DFT results

According to r2SCAN+rVV10 shifted to the HSE06 gap, HgH2SCl2 in Cmc21 has a refractive index at 589 nm (along a) of 2.03, a refractive index at 589 nm (along b) of 2.01 and a refractive index at 589 nm (along c) of 2.16.
At the r2SCAN + spin-orbit coupling level, Sr2GeTe2S2 in P21/m shows a valence spin splitting of 0.00 meV, a valence spin splitting coefficient α of 0.00 eV Å, a conduction spin splitting of 0.00 meV and a conduction spin splitting coefficient α of 0.00 eV Å.
According to HSE, orthorhombic NNa3O3W in Pmn21 has a calculated least direct gap of 4.89 eV, a calculated band gap with spin-orbit coupling of 4.69 eV and a calculated least direct gap with spin-orbit coupling of 4.87 eV.
According to r²SCAN, Sr3Ir2Zn4 in C2/m has a states at Fermi level with spin-orbit coupling of 0.46 per eV per atom.
According to r²SCAN, hexagonal CInTaTi in P-6m2 has a shear modulus of 109 GPa, a Young's modulus of 269 GPa, a Poisson ratio of 0.23, a density of 9.75 g/cm³, a hydrostatic bulk modulus of 166 GPa and a universal anisotropy index of 0.02.
At the r2SCAN+U level, Sr3Ce(CO3)3(PO4) in R3m shows a magnetic moment of 0.05 μB per atom.
According to r²SCAN, orthorhombic HfScSi4 in Amm2 has an elastic constant (C44) of 101 GPa, an elastic constant (C55) of 112 GPa and an elastic constant (C66) of 126 GPa.
At the r²SCAN level, orthorhombic H3LiO5S in Pna21 shows a hole mass (along c) of 3.8 m_e.
At the r²SCAN level, tetragonal CFeY2Zn in P4/mmm shows an interband ε2 (0.5 eV) of 43, an interband ε2 (0.75 eV) of 28, an interband ε2 (1 eV) of 23, an interband ε2 (1.25 eV) of 14, an interband ε2 (1.5 eV) of 12 and an interband ε2 (2 eV) of 19.
At the r2SCAN shifted to the HSE06 gap level, trigonal Ba4Nb2O9 in P-3m1 shows a refractive index at long wavelengths of 2.00, an electronic permittivity of 4.02, a refractive index at 589 nm of 2.05, a birefringence at long wavelengths of 0.039, a birefringence at 589 nm of 0.042 and a Abbe number of 31.
At the r²SCAN level, monoclinic Ba2N3Nb in C2/c shows an electron mass (normal to the bc plane) of 0.67 m_e, an electron mass (along c) of 1.1 m_e and an electron mass (along b) of 1.3 m_e.
At the r2SCAN+U level, monoclinic Ba4O12U3Y in C2/m shows a volume of 17.1 Å³ per atom.
At the r²SCAN level, rhombohedral B6Ba7HfO18 in R-3 shows a mean Bader charge (Ba) of 1.63 e, a mean Bader charge (Hf) of 2.75 e, a mean Bader charge (B) of 2.39 e and a mean Bader charge (O) of -1.58 e.
At the r²SCAN level, orthorhombic Pt3Sc2Ti in Immm shows an elastic constant (C44) of 79.0 GPa, an elastic constant (C55) of 35.9 GPa and an elastic constant (C66) of 72.7 GPa.
According to r²SCAN, monoclinic Co2Mn3S8 in C2/m has an elastic constant (C44) of 18.1 GPa, an elastic constant (C55) of 20.3 GPa, an elastic constant (C66) of 58.8 GPa, an elastic constant (C15) of 1.0 GPa, an elastic constant (C25) of 3.9 GPa and an elastic constant (C35) of 2.5 GPa.
At the r²SCAN level, hexagonal Ho5Ir3 in P63/mcm shows a mean Bader charge (Ho) of 1.40 e and a mean Bader charge (Ir) of -2.33 e.
At the r2SCAN+rVV10 shifted to the HSE06 gap level, AuSeO3 in P-1 shows a refractive index at 589 nm (at 32° from b) of 2.09, a refractive index at 589 nm (at 44° from a) of 2.37 and a refractive index at 589 nm (at 51° from c) of 2.63.
According to r²SCAN, hexagonal CrSc6Te2 in P-62m has a resistivity times mean free path along worst axis of 59.4 ×10⁻¹⁶ Ω m².
At the r²SCAN level, tetragonal Al8Ti in I4/mmm shows a calculated band gap of 0.00 eV.
According to r²SCAN, tetragonal BaIn2Pt2 in P4/nmm has a mean Bader charge (Ba) of 1.33 e, a mean Bader charge (Pt) of -1.20 e and a mean Bader charge (In) of 0.53 e.
At the r²SCAN level, Hf3Rh4Zn in P4/mmm shows a states at the Fermi level per eV per atom of its element (Hf 5d) of 0.56, a states at the Fermi level per eV per atom of its element (Rh 4d) of 0.55 and a states at the Fermi level per eV per atom of its element (Zn 3d) of 0.006.
At the r²SCAN level, hexagonal Mg3Pt2RhY3 in P-62m shows a reflectance (450 nm) of 46 %, a reflectance (550 nm) of 50 %, a reflectance (633 nm) of 58 % and a reflectance (650 nm) of 61 %.
According to r²SCAN, tetragonal La2O7Sc2Sr in I4/mmm has a shear modulus of 75.9 GPa, a Young's modulus of 194 GPa, a Poisson ratio of 0.28, a density of 5.52 g/cm³, a hydrostatic bulk modulus of 148 GPa and a universal anisotropy index of 0.05.
At the r²SCAN level, cubic Mg3Sc in Pm-3m shows an interband ε2 (3 eV) of 14 and an interband ε2 (5 eV) of 4.8.
When Cu2ZnSnS4 (ordered kesterite, I-4) is measured, the bulk modulus is 74 GPa (300 K, high-pressure powder XRD). According to r²SCAN, Cu2ZnSnS4 in Pmn21 has a gap slope with pressure of 37.9 meV/GPa, a calculated gap slope with log volume of -2.89 eV, a calculated least direct gap slope with log volume of -2.89 eV and a hydrostatic bulk modulus of 76.2 GPa.
At the r2SCAN+rVV10 level, C15H11NO3S in P-1 shows an electrons per atom (filled shells, N 2p) of 3.4, a band centre from the valence band top (filled shells, N 2p) of -5.67 eV, an electrons per atom (filled shells, S 3p) of 3.8 and a band centre from the valence band top (filled shells, S 3p) of -2.55 eV.
According to r2SCAN+U+rVV10, monoclinic Cl6CsFePu in C2 has a magnetisation of 0.038 T.
At the r²SCAN level, orthorhombic F11Sc2Zr in Ibam shows an other spins edge below the valence band top of 0.04 eV and an other spins edge above the conduction band bottom of 4.75 eV.
At the r²SCAN level, tetragonal GaRuY2 in P4/mmm shows a calculated band gap of 0.00 eV.
At the r²SCAN level, monoclinic B5H2KO9 in P21/c shows an elastic constant (C44) of 12.9 GPa, an elastic constant (C55) of 12.8 GPa, an elastic constant (C66) of 46.9 GPa, an elastic constant (C15) of 1.5 GPa, an elastic constant (C25) of -1.3 GPa and an elastic constant (C35) of -2.3 GPa.
According to r2SCAN+rVV10, TlAgMgSe2 in Cmme has a nearest neighbours (Ag–Se) of 2.47 Å, a nearest neighbours (Mg–Se) of 2.59 Å and a nearest neighbours (Tl–Se) of 3.41 Å.
According to r²SCAN, K4Y3ScO8 in R-3m has a distance to the next valence band of 0.00 eV.